According to r²SCAN, Mn₆AuAlC₂ in P4/mmm (fixed Mn₆CuAlC₂ cell) has a density of electronic states g(E) within roughly 0.2 eV on either side of the Fermi level of 0.449 states/eV per atom, a DOS spin polarization near E_F of -21.45 % and a largest local magnetic moment (spin contribution) of 3.032 μ_B.

According to GGA-PBE, 312 MAX phase Ti₃C₂Ge has a density of electronic states g(E) within roughly 0.4 eV on either side of the Fermi level of 0.319 states/eV per atom.

According to PBE0@PBE, beta-Ge₃N₄ (+1.5% equibiaxial strain in (0001)) has a theoretical smallest valence-to-conduction band gap at the same k-point of 3.801 eV.

According to rVV10, BiSbSe3 in R3m (+1% biaxial strain in the (0001) plane) has an E_strained − E_unstrained of 1.394 meV/atom and an average in-plane stress (tensile positive) of 0.773 GPa.

According to r²SCAN, Zr2Fe in I4/mcm (+1.12% shear strain between [001] and [110]) has an average nearest-neighbour interatomic distance of 2.688 Å, a minimum distance from Fe to its nearest neighbors of 2.684 Å and a largest Fe–ligand distance in the first coordination shell of 2.875 Å.

According to GGA-PBEsol, GeBi2S2Te2 in I-4m2 (at 2 GPa) has a volume change of -3.600 %.

At the DFT-LDA level, LaZn₃PAs₂ in P6̄m2 shows a theoretical density of 4.576 g/cm^3, an average nearest-neighbour interatomic distance of 2.388 Å, a lattice parameter a of 4.551 Å, a cell length c of 10.44 Å and a La-site bond length averaged over the 3 nearest neighbours of 2.627 Å.

According to GGA-PBE, ordered Mg₀.₂Zn₀.₈O in P6₃mc has an effective mass of electrons of 0.19 m0.

At the LAK level, NaInO₂ in R3̄m (uniaxially strained by +1% along [112̄0]) shows an effective mass of electrons of 0.30 m0.

At the MACE-MPA-0 (machine-learned potential) level, ordered Ba₀.₅Sr₀.₅ZrO₃ in Cmcm (-0.8% equibiaxial strain in (001)) shows an E_strained − E_unstrained of 1.652 meV/atom and an average in-plane stress (tensile positive) of -2.220 GPa.

According to r2SCAN+rVV10, an isolated sheet of ordered TiS₁.₅Se₀.₅ has a CBM depth below vacuum of 5.68 eV.

According to MACE-MPA-0 (machine-learned potential), ordered Si₀.₅Sn₀.₅ in Imm2 (+2.4% equibiaxial strain in (001)) has an atomic volume of 27.8 Å3/atom.

According to GGA-PBEsol, Au2BiGaO4 in P-3m1 (remark: doubtful: the gap is so narrow that the bands may be inverted) has a harmonic mean of the directional hole effective masses of 0.440 m0.

In the lab, unstrained FeAl (Pm-3m) shows a band gap of 0 eV (metallic, no gap). According to GGA-PBEsol, FeAl in Pm-3m (-0.8% biaxial strain in the (001) plane) has a theoretical bandgap of 0.00 eV.

At the r²SCAN level, Pd₂ScHg in Fm3̄m (fixed Pd₂AuHg cell) shows a density of electronic states g(E) within roughly 0.2 eV on either side of the Fermi level of 0.558 states/eV per atom, an elastic stiffness c11 of 142.8 GPa, an elastic stiffness c12 of 159.2 GPa and an elastic stiffness c44 of 66.66 GPa.

According to GGA-PBE, ordered Cd₀.₅Zn₀.₅Se₀.₅Te₀.₅ in P3m1 (+1% biaxial strain in (0001), no Poisson relaxation) (remark: without LO-TO splitting) has an ω_max(Γ) of 192 cm-1.

According to GGA-PBEsol, cubic SrRuO₃ has a density of electronic states g(E) within roughly 0.2 eV on either side of the Fermi level of 0.608 states/eV per atom and a DOS spin polarization near E_F of 9.06 %.

According to GGA-PBEsol, Na2Ti2Sb2O in I4/mmm (+1.2% biaxial strain in the (001) plane) has a magnetic moment of 0.03 μB per atom.

According to LDA+SOC, a sheet of Sn3Ge5S4Se4 (+3% biaxial strain in its plane) (remark: doubtful) has a CBM depth below vacuum of 4.23 eV.

At the GGA-PBEsol level, ordered Cd₀.₂₅Hg₀.₂₅Zn₀.₅S in P3m1 (P3m1 atomic arrangement with 40% mixed pairs) shows an energy relative to the P3m1 ordering with 20% unlike pairs of -0.040 meV/atom.

According to GGA-PBE, Pd₃Ag₃Sn₂ in Pmm2 (+3% equibiaxial strain in (001)) has a density of electronic states g(E) within roughly 0.2 eV on either side of the Fermi level of 0.382 states/eV per atom and an average in-plane stress (tensile positive) of 3.166 GPa.

In experiments on Cs2PdC2 (P-3m1) at ambient pressure, the highest zone-centre phonon is 1841 cm⁻¹ (powder, Raman). According to GGA-PBE, Cs₂PdC₂ in P3̄m1 (under an applied pressure of 0.5 GPa) (remark: without LO-TO splitting) has an ω_max(Γ) of 1822 cm-1.

According to GGA-PBEsol, TaW₄ in Fmmm has an enthalpy of formation of -0.05 eV atom⁻¹.

At the revTPSS level, W₄N₃ in I4/mmm (under an applied pressure of 4 GPa) shows a density of electronic states g(E) within roughly 0.2 eV on either side of the Fermi level of 0.715 states/eV per atom.

According to GGA-PBEsol, LaYAl2O6 in I-42m (at 4.5 GPa) has an effective mass of electrons of 0.61 m0.

At the GGA-PBEsol level, Hf2ZrTiO8 in P-42m (-1.5% biaxial strain in the (001) plane) shows an ε_⊥ (normal to the (001) plane) of 1.179 %.

At the GGA-PBEsol level, L12 Fe3Ni in Pm-3m shows a lattice parameter a of 3.481 Å, a theoretical density of 8.906 g/cm^3 and an average nearest-neighbour interatomic distance of 2.461 Å.

According to TPSS, hexagonal Ni₂In in P6₃/mmc has a density of electronic states g(E) within roughly 0.2 eV on either side of the Fermi level of 0.688 states/eV per atom.

According to AM05, NbN in Fm-3m (at 9 GPa) (remark: without LO-TO splitting) has an ω_max(Γ) of 435 cm-1.

At the GGA-PBEsol level, ordered Zr₀.₅Ti₀.₅Se₂ in P4̄m2 (under an applied pressure of 2 GPa) shows a volume change of -2.204 %.

According to GGA-PBE, HfV₂IrO₈ in C2/m has a theoretical density of 7.644 g/cm^3, an average nearest-neighbour interatomic distance of 1.941 Å, a lattice parameter a of 9.397 Å, a length of lattice vector b of 5.871 Å, a cell length c of 4.730 Å and a lattice angle β of the conventional cell of 90.30 °.

According to PBEsol+D3(BJ), PbSi₂C₃ in Imm2 (uniaxially strained by +0.8% along [010]) has an atomic volume of 12.4 Å3/atom.